Calculated properties

* Sc-Zr compound ScZr₄ in #87: TM volume 23.0 Å³/atom
* rhodium gallium germanide Rh₂Ga₂Ge in #164: HSE volume 15.4 Å³/atom
* Ta-Ni-Cu-Al compound TaNiCuAl in #216: GGA-PBEsol volume 13.3 Å³/atom
* Zr-Ni-Sn compound Zr₂Ni₂Sn in #65: HISS volume 17.3 Å³/atom [measured: Zr2Ni2Sn (P4/mbm): volume 17.05 Å³/atom (diffraction)]
* barium strontium zinc oxide BaSr₂Zn₃O₆ in #5, at 4.5 GPa: r2SCAN+SOC volume 15.0 Å³/atom
* Al₆N₅P in #157, +1.2% biaxial strain in the (0001) plane: r²SCAN volume 11.9 Å³/atom
* Ba4CuZn in P4/mmm: HSE volume 43.5 Å³/atom
* Sr-Ir-Zn compound SrIrZn in #187: HSE volume 23.1 Å³/atom
* monoclinic Cu₂GeS₃ in #9, -1.5% biaxial strain in the (001) plane: r²SCAN volume 17.9 Å³/atom
* KTaF6 in Fm-3m: SevenNet-l3i5 (machine-learned potential) volume 23.7 Å³/atom
* Sr2CdAgIn2 in Cm: vdW-DF-cx volume 27.6 Å³/atom
* AlB₃Sb₄ in #160: r²SCAN volume 20.8 Å³/atom
* GaInAl₂AsSb₃ in #38: HSE volume 29.0 Å³/atom
* calcium gadolinium oxide Ca₂GdO₃ in #164: HSE (remark: not the ground state) volume 14.0 Å³/atom
* Rh2O3(II)-type Ga₂O₃, +1% biaxial strain in the (100) plane: PET-OMat-S+D3(BJ) (machine-learned potential) volume 9.8 Å³/atom [measured: unstrained Ga2O3 (C2/m): volume 10.44 Å³/atom (273 K, diffraction)]
* Sc2MoAl5 in I4mm: PET-OMat-S (machine-learned potential) volume 17.3 Å³/atom